At the r2SCAN+rVV10 level, rhombohedral SrB2O4 (space group R-3) shows a formation energy of -2.90 eV per atom.
According to r2SCAN+rVV10, tetragonal HfBa2S4 (space group I4/mmm) has a holes' distance to the next band at their edge of 0.16 eV, an electrons' least distance to the next band, among the states near their edge of 0.93 eV, a holes' least distance to the next band, among the states near their edge of 0.08 eV and a mean mass of the heavier carrier of 1.02 mₑ.
According to r2SCAN+rVV10, triclinic PtLa6Br10 (space group P-1) has a formation energy of -1.98 eV per atom.
According to r2SCAN+rVV10, cubic TiTl2F6 (space group Fm-3m) has a highest vibration at Γ, without the longitudinal shift of 596 cm⁻¹, a strongest Raman line between 120 and 400 cm⁻¹ of 257 cm⁻¹, a scattering efficiency of the strongest Raman line between 120 and 400 cm⁻¹ of 117.4 10⁻⁹ per cm and steradian, a scattering efficiency of all the Raman lines between 120 and 400 cm⁻¹, longitudinal ones aside of 117.4 10⁻⁹ per cm and steradian and a share of the strongest Raman line between 120 and 400 cm⁻¹ in the spectrum's area of 60 %.
At the DFT (r2SCAN) level, hexagonal Pd3Ni3Si2P (space group P-62m) shows a density of 8.69 g/cm³, a cohesive energy of 4.92 eV/atom and a states at Fermi level of 0.204 per eV per atom.
According to hybrid DFT (HSE06), rhombohedral Zn4TeCl6 (space group R3) has a theoretical least direct gap of 4.69 eV and a theoretical band gap with spin-orbit coupling of 4.54 eV.
According to r2SCAN+rVV10 with independent particles and HSE06's gap, at long wavelengths, tetragonal YSr3SbTe3 (space group P4/mmm) has a long-wave birefringence by independent particles of 0.315 and a long-wave refractive index by independent particles of 2.87.
According to DFT (r2SCAN), C49 ZrSi2 has a net magnetic moment of 0.00 μB per atom.
At the a calculation of effective masses (r2SCAN on HSE06's structure, without spin-orbit coupling) level, cubic double perovskite AlSr2SbO6 shows a hole mass in the lightest direction of 1.71 mₑ, a hole mass in the heaviest direction of 1.71 mₑ, a holes' distance to the next band at their edge of 0.00 eV, an electrons' least distance to the next band, among the states near their edge of 2.79 eV, a holes' least distance to the next band, among the states near their edge of 0.00 eV and a distance from the electrons' edge to the other spin's of 0.00 eV.
According to DFT (r2SCAN), HfSb2 (space group I4/mcm) has a formation energy of -0.46 eV per atom.
According to an independent-particle absorption spectrum (r2SCAN, shifted to HSE06's gap), CuPt-ordered GaInP2 has a photon energy at which absorption reaches 1 per μm of 1.65 eV, an electronic permittivity by independent particles of 9.09, a spread of the onset of absorption between polarisations of 0.18 eV and a theoretical height of the onset of absorption above the band gap of 0.17 eV.
At the r2SCAN+rVV10 level, rhombohedral Cr2Se3 (space group R-3c) shows a largest atomic moment of 2.93 μB, a magnetisation of 0.71 T and a lead of parallel spins over the best other order of 37 meV per magnetic atom. When Cr2Se3 (R-3) is measured, the ordered moment is 2.6 μB (for Cr, 6.5 K, quoted from the magnetic structure study of Adachi et al.).
According to DFT (r2SCAN), orthorhombic VPaB2 (space group Pnma) has a net magnetic moment of 0.00 μB per atom.
According to r2SCAN+rVV10, rhombohedral HfPbO3 (space group R3c) has a density of 10.27 g/cm³, an energy above competing phases of 11 meV/atom and a cohesive energy of 6.48 eV/atom.
At the DFT (r2SCAN) level, tetragonal Ni2ThSi2 (space group I4/mmm) shows a volume of 15.8 Å³ per atom. In experiments on it, the volume is 15.87 Å³/atom (diffraction).
At the DFT (r2SCAN) level, trigonal CsBO3H3Cl (space group P3) shows a formation energy of -1.74 eV per atom.
According to DFT (r2SCAN), tetragonal Pd2ScSi2 (space group I4/mmm) has a net magnetic moment of 0.00 μB per atom.
According to G₀W₀@r2SCAN, orthorhombic AlBe2AsSe2 (space group Pmn2_1) (start: r²SCAN) has a least direct gap by G0W0 from r2SCAN of 2.56 eV and an excess of the least direct gap over the band gap by G0W0 from r2SCAN of 0.00 eV.
At the phonons alone in PBEsol, at 300 K level, cubic BeIrRhSi (space group F-43m) shows a mean free path of electrons at 300 K of 28.6 nm.
According to DFT (r2SCAN), tetragonal V2Hf (space group I4_1/amd) (non-spin-polarized) has a volume of 16.2 Å³ per atom. When V2Hf (Fd-3m) is measured, the volume is 16.97 Å³/atom (diffraction).
According to DFT (r2SCAN), LaAgBi2 (space group P4/nmm) has a volume of 28.6 Å³ per atom.
At the a learned potential, quasi-harmonic to first order, on a structure that the potential relaxed and DFT didn't level, cubic Rh6Ba5Sb6 (space group Im-3m) shows a thermal expansion along c at 300 K by a learned potential of 11.3 10⁻⁶/K.
At the r2SCAN+D4 level, rhombohedral Pt3HgSe2 (space group R-3m) shows a volume of 23.4 Å³ per atom.
According to PBEsol with the coupling to phonons, SrYPt2As2 (space group P63/mmc) has a Sommerfeld coefficient γ of 7.05 mJ/(mol K²).